Simulation summary

According to r2SCAN+U+rVV10, rhombohedral CrCl3 (R-3) has a cell volume per atom of 22.2 Å³ per atom. Measurements on CrCl3 (P3212) find a volume of 22.60 Å³/atom (diffraction).

At the r²SCAN level, Y$_2$NiIn$_2$Sn$_4$ (Cmmm, orthorhombic) shows a cell volume per atom of 24.1 Å³ per atom.